We ran r²SCAN on Au3C6LiNa2 [R32] and found that its average high-frequency dielectric constant is 4.349 and its orientationally averaged refractive index in the long-wavelength limit is 2.086.

We ran GGA-PBEsol on Hg4Se5Sn [I-4] (on the lattice of SnCd4Se5) and found that its calculated electronic band gap is 0.53 eV.

When Mo2NiRu3 [P3m1] is calculated with r²SCAN (remark: without LO-TO splitting), the highest-frequency Γ mode without LO–TO splitting is 250 cm-1.

When HfMoPdTi [F-43m] is calculated with HSE, the heat of formation is -0.41 eV atom⁻¹.

We ran r²SCAN on Cd4SSe2Te [I-4] and found that its electron effective mass is 0.10 m_0.

We ran r²SCAN+rVV10 on powellite (CaMoO4) and found that its heat of formation is -2.80 eV atom⁻¹. As measured, it has a formation enthalpy of -1546 kJ/mol (powellite, tetragonal, 298 K).

When InMg5 [P-62m] is calculated with r²SCAN, the theoretical density is 2.910 g cm⁻³, the average distance from each atom to its closest neighbor is 3.155 Å, the unit cell dimension a is 5.504 Å, the lattice parameter c is 5.140 Å and the ⟨d⟩ from the Mg site to its 12 NNs is 3.168 Å.

When W2AlGaS8 [Cm] is calculated with r²SCAN, the max. Γ phonon freq. (computed cell) is 459.0 cm-1 and the ΔE_mix vs. C2/m WAlS4 and C2/m WGaS4 is 0.242 meV atom⁻¹.

We ran r²SCAN on CoNiCuSn2 [P3m1] (+2% biaxial strain in the (11-20) plane, other dimensions held) and found that its density of states within about 0.2 eV of the Fermi energy is 0.582 states/eV per atom, its strain energy is 11.51 meV atom⁻¹ and its avg. in-plane stress (+ = tension) is 5.577 GPa.

When BaGeIr [P4/nmm] (+1.5% biaxial strain in the (001) plane) is calculated with HSE (remark: doubtful: it relaxed to a cell whose proportions differ from the given one's by over 8%), the lowest zone-center optical phonon frequency (negative if imaginary) is 65.10 cm-1.

When BaPbWO6 [P312] is calculated with DFT-LDA, the electron effective mass is 0.44 m_0.

When Yb4Ag3PtSb4 [P-43m] is calculated with PET-OMat-S (machine-learned potential), the transverse elastic wave velocity in the polycrystal is 1.302 km s⁻¹ and the Debye temperature (elastic) is 150.1 K.

When HfN4W4Zr3 [I4mm] is calculated with HSE, the elastic constant C33 is 496.5 GPa, the elastic constant C44 is 143.4 GPa, the Poisson's ratio (Hill) is 0.262, the polycrystalline longitudinal sound velocity is 6.214 km s⁻¹, the transverse elastic wave velocity in the polycrystal is 3.531 km s⁻¹ and the Debye temperature (elastic) is 492.9 K.

When CdHg3S4Sn4 [Cm] is calculated with HSE, the calculated electronic band gap is 0.00 eV.

When α-ThSi2-type LaSi2 is calculated with rev-vdW-DF2, the lowest zone-center optical phonon frequency (negative if imaginary) is 107.0 cm-1.

We ran SevenNet-l3i5 (machine-learned potential) on MoSiY [P4/nmm] and found that its average volume per atom is 20.1 Å³ per atom.

We ran r²SCAN+D3(BJ) on I5K2Li3 [C2/m] and found that its orientationally averaged effective hole mass (harmonic average) is 0.930 m_0.

We ran SevenNet-0 (machine-learned potential) on Ga2NAs [P3m1] (+1.5% biaxial strain in the (11-20) plane, other dimensions held) and found that its lowest zone-center optical phonon frequency (negative if imaginary) is 45.26 cm-1.

We ran GGA-PBEsol on Au2Ge2ScY [P3m1] (-0.8% biaxial strain in the (0001) plane) and found that its strain energy is 2.038 meV atom⁻¹ and its avg. in-plane stress (+ = tension) is -2.107 GPa.

When Br4K2Pd [I4/mmm] is calculated with r²SCAN (remark: without LO-TO splitting), the highest-frequency Γ mode without LO–TO splitting is 245 cm-1. As measured, Br4K2Pd (P4/mmm) has a highest zone-centre phonon of 254 cm⁻¹ (powder, far-infrared spectrum).

When Ti2Pt2GeSi [P-4m2] is calculated with GGA-PBEsol, the calculated electronic band gap is 0.87 eV.

We ran r²SCAN on InO8Sc3Zn2 [R-3m] (on the lattice of Zn2Al3InO8) and found that its lowest zone-center optical phonon frequency (negative if imaginary) is -57.48 cm-1, its average high-frequency dielectric constant is 4.152, its orientationally averaged refractive index in the long-wavelength limit is 2.038 and its double refraction (n_e − n_o) is 0.026.

We ran HSE on Ag2In2S3Se [C2] (+1.5% biaxial strain in the (001) plane, other dimensions held) and found that its lowest zone-center optical phonon frequency (negative if imaginary) is 38.32 cm-1.

When As3Ga3InSb [Pm] is calculated with r²SCAN, the heat of formation is -0.36 eV atom⁻¹.